First-principles data

GGA-PBEsol predicts that ordered Zn0.75Cd0.25S0.5Se0.25Te0.25 (space group Cm) has a cell volume per atom of 23.4 Å³ per atom.
GGA-PBE gives CdAg (space group P4/mmm) a cell volume per atom of 19.4 Å³ per atom. As measured, CdAg (Pm-3m) has a volume of 18.46 Å³/atom (diffraction).
GGA-PBEsol predicts that Ta2W2Ge3Si5 (space group Pm) (+2.4% uniaxial strain along [001]) has a cell volume per atom of 14.7 Å³ per atom.
GGA-PBEsol predicts that rutile germania (space group P4_2/mnm) has a cell volume per atom of 9.4 Å³ per atom. Experiment gives GeO2 (P42/mnm) a volume of 9.21 Å³/atom (diffraction).
r²SCAN+D3(BJ) predicts that selenium (space group R-3) has a cell volume per atom of 27.3 Å³ per atom. When it is measured, the volume is 27.51 Å³/atom (diffraction).
GFN1-xTB (tight binding) predicts that 2H-aluminum phosphide has a cell volume per atom of 21.5 Å³ per atom.
MEAM (force field) gives Ni6FeMn (space group P4/mmm) (ε_biax = -0.5% in the (001) plane) a cell volume per atom of 11.2 Å³ per atom.
EAM (force field) predicts that B2 TiAl (space group Pm-3m) has a cell volume per atom of 17.6 Å³ per atom.
PET-OMat-S (machine-learned potential) gives Mn2SnS4 (space group Cmmm) (+1.2% biaxial strain in the (001) plane) a cell volume per atom of 20.5 Å³ per atom.
DFT-LDA predicts that ZrCl (space group P63mc) has a cell volume per atom of 19.2 Å³ per atom. In experiments on ZrCl (R-3m), the volume is 22.37 Å³/atom (diffraction).
SevenNet-l3i5 (machine-learned potential) gives ordered ScIn0.5Ga0.5O3 (space group R3) (ε_biax = -3.6% in the (0001) plane) a cell volume per atom of 11.4 Å³ per atom.
GGA-PBEsol gives ordered CdS0.5Se0.5 (space group I2_12_12_1) (ε_biax = -1% in the (001) plane) a cell volume per atom of 26.3 Å³ per atom.
GGA-PBE gives RuNiAl3 (space group I4mm) (+2% biaxial strain in the (110) plane) a cell volume per atom of 13.7 Å³ per atom.
GGA-PBEsol predicts that Cu7InO4 (space group C2/m) (ε_biax = -1% in the (100) plane) has a cell volume per atom of 13.9 Å³ per atom.
GGA-PBE gives Bi2SnMg (space group R3m) a cell volume per atom of 38.4 Å³ per atom.
GGA-PBE gives ordered In0.5Al0.5As0.25Sb0.75 (space group Pmm2) (ε_biax = +1.6% in the (100) plane) a cell volume per atom of 32.4 Å³ per atom.
GGA-PBEsol gives InBPAs (space group R3m) a cell volume per atom of 19.2 Å³ per atom.
GGA-PBE predicts that Hf3Ti4N7 (space group Immm) has a cell volume per atom of 10.6 Å³ per atom.
RPBE gives Ca3CTe (space group Pm-3m) (-0.75% uniaxial strain parallel to [001]) a cell volume per atom of 26.2 Å³ per atom.
MACE-MPA-0 (machine-learned potential) gives LuLiRb2Cl6 (space group R-3m) a cell volume per atom of 28.8 Å³ per atom.
PET-OMat-S (machine-learned potential) predicts that GaGd (space group Cmcm) (ε_biax = -0.5% in the (001) plane) has a cell volume per atom of 24.6 Å³ per atom.
GGA-PBE gives Ag2Pt (space group I4/mmm) a cell volume per atom of 16.9 Å³ per atom.
DFT-LDA gives cobalt monogermanide (space group P6_3/mmc) a cell volume per atom of 15.5 Å³ per atom.
GGA-PBEsol predicts that ordered Mg0.5Cd0.25Zn0.25O (space group P4/mmm) (ε_biax = +1% in the (110) plane) has a cell volume per atom of 10.8 Å³ per atom.